C17H22O5S (P1): calculated and measured properties

Volume. Calculations give 9.095 Å³/atom with PET-OMat-S+D3(BJ) (machine-learned potential), 8.7 Å³/atom with r2SCAN+rVV10 and 8.841 Å³/atom with rVV10. Experiment gives 9.11 Å³/atom (100 K, diffraction).